We ran DFT (PBEsol) on rhombohedral Al2O6TiY (R3) and found that its largest local spin magnetic moment μ_spin is 0.754 Bohr magnetons.
When alpha-NaFeO2-type lithium nickel dioxide (-0.75% biaxial strain in the (0001) plane) is calculated with PET-OMat-S (machine-learned potential), the energy relative to the unstrained structure is 0.902 meV/atom and the ⟨σ_∥⟩ (tension positive) is -2.242 GPa.
When monoclinic GaN3ScY (Cm) (+4.5% biaxial strain in the (001) plane, other dimensions held) is calculated with DFT (PBEsol), the avg. NN distance r_NN is 2.164 angstrom, the min. N–1NN distance is 1.961 angstrom and the maximum distance from N to its first-shell neighbors is 2.823 angstrom.
When TaSbO5 (Pm) is calculated with r2SCAN+rVV10, the calculated direct band gap is 2.230 eV.
When trigonal ordered Mg0.5Hg0.5Te (P3m1) is calculated with DFT (PBEsol) (remark: doubtful), the lowest zone-center optical phonon frequency (negative if imaginary) is 28.11 cm^-1.
We ran MACE-MPA-0 (machine-learned potential) on orthorhombic O8SiSnV2 (Imm2) and found that its atomic volume is 10.3 A^3/atom.
We ran PBE+D3(BJ) on hexagonal MoS2Se2V (P-6m2) (+2.4% biaxial strain in the (0001) plane, other dimensions held) and found that its D(E) averaged from about 0.2 eV below to about 0.2 eV above E_F is 0.188 states/eV per atom, its spin polarisation of the electronic states near the Fermi level is -25.07 %, its largest local spin magnetic moment μ_spin is 0.886 Bohr magnetons, its energy relative to the unstrained structure is 13.79 meV/atom and its ⟨σ_∥⟩ (tension positive) is 4.992 GPa.
We ran r2SCAN meta-GGA on Th3Tl5 (Cmcm) and found that its maximum distance from Th to its first-shell neighbors is 3.609 angstrom.
We ran PET-OMat-S (machine-learned potential) on tetragonal Al2Cu (P4/mmm) and found that its polycrystalline shear modulus in the Voigt-Reuss-Hill approximation is 47.77 GPa, its E_VRH is 121.5 GPa, its elastic stiffness c11 is 174.2 GPa, its elastic stiffness c12 is 25.57 GPa, its elastic stiffness c13 is 65.18 GPa and its elastic stiffness c33 is 140.5 GPa. When Al2Cu (I4/mcm) is measured, the shear modulus is 41.4 GPa (4.2 K, ultrasonic pulse-echo). When Al2Cu (body-centred tetragonal, I4/mcm) is measured, the Young's modulus is 105 GPa.
When a sheet of VSeTe is calculated with HSEsol, the largest local spin magnetic moment μ_spin is 1.364 Bohr magnetons.
We ran DFT (PBEsol) on AlInGa2O6 (P-3m1) (-0.5% biaxial strain in the (0001) plane) and found that its m_e* is 0.25 mₑ.
We ran DFT (PBEsol) on tetragonal Nd2O6TiZn (P4/mmm) (at 5 GPa) and found that its lattice parameter a is 3.814 angstrom, its lattice parameter c is 7.797 angstrom, its density is 7.286 g/cc, its avg. NN distance r_NN is 2.041 angstrom, its min. Zn–1NN distance is 1.907 angstrom and its maximum distance from Zn to its first-shell neighbors is 2.014 angstrom.
We ran DFT-LDA on rhombohedral BiNaO6Zr2 (R3) (-2% biaxial strain in the (10-10) plane) and found that its calculated direct band gap is 3.037 eV.
When orthorhombic C6Nb5Ta (Pmm2) is calculated with DFT (PBE), the D(E) averaged from about 0.4 eV below to about 0.4 eV above E_F is 0.726 states/eV per atom.
We ran PBE+U on orthorhombic Ag2AlF7Ni (Imma) and found that its formation energy is -2.51 eV per atom.
We ran DFT (PBEsol) on trigonal Ba2HfSe6Ti (P-3m1) (+1% uniaxial strain along [0001]) and found that its lattice parameter a is 7.006 angstrom, its lattice parameter c is 6.151 angstrom, its density is 6.192 g/cc, its avg. NN distance r_NN is 2.762 angstrom, its min. Ba–1NN distance is 3.504 angstrom and its maximum distance from Ba to its first-shell neighbors is 3.732 angstrom.